First-principles data

At the CHGNet 0.3.0 (machine-learned potential) level, ordered CoGe0.5Si0.5 (space group P2_1, no. 4) shows a volume of 11.6 Å3/atom.

According to SevenNet-l3i5 (machine-learned potential), TaSiC2 (space group P-4m2, no. 115) (remark: without LO-TO splitting) has a highest-frequency Γ mode without LO–TO splitting of 724 1/cm.

At the vdW-DF-cx level, NbN (space group Fm-3m) (remark: doubtful) shows an average DOS within approximately ±0.2 eV of the Fermi level of 0.448 states/eV per atom.

At the PBEsol level, CoIrNiSi6 (space group P3m1, no. 156) shows a formation enthalpy of -0.53 eV atom⁻¹.

According to HSE06@PBE, Cd2SSe (space group P-4m2) has a calculated energy gap of 1.52 eV.

At the r2SCAN level, ordered Sc0.6In0.2Al0.2N (space group Cm, no. 8) ((100)-plane biaxial strain: +3.6%) shows a volume of 11.7 Å3/atom.

According to PBE, HgSiO3 (space group C2/m) has a calculated direct band gap of 0.653 eV.

Experiment gives unstrained MnPtSn (F-43m) a saturation moment per atom of 1.17 μB (ground state). According to PBE, C1b MnPtSn ((111)-plane biaxial strain: +1%) has a net magnetization of 1.19 Bohr magnetons per atom.

Experiment gives unstrained Zr3GeO8 (I-42m) a volume of 10.91 Å³/atom (diffraction). According to LDA, Zr3GeO8 (space group I-42m) (+0.8% biaxial strain in the (001) plane) has a volume of 10.7 Å3/atom.

At the PET-OMAD-S (machine-learned potential) level, LiCuB2C2 (space group Imm2, no. 44) (+1.6% axial strain in the [001] direction) shows an energy difference ΔE with respect to the unstrained lattice of 2.552 meV atom⁻¹ and an axial stress under uniaxial loading (tensile positive) of 6.382 GPa.

According to SevenNet-l3i5 (machine-learned potential), ordered Hg0.5Zn0.5Te (space group P3m1, no. 156) (remark: without LO-TO splitting) has a highest-frequency Γ mode without LO–TO splitting of 149 1/cm.

At the HSE06@PBE level, ordered Mg2HfSn0.5Si0.5N4 (space group P1, no. 1) shows a calculated energy gap of 3.50 eV.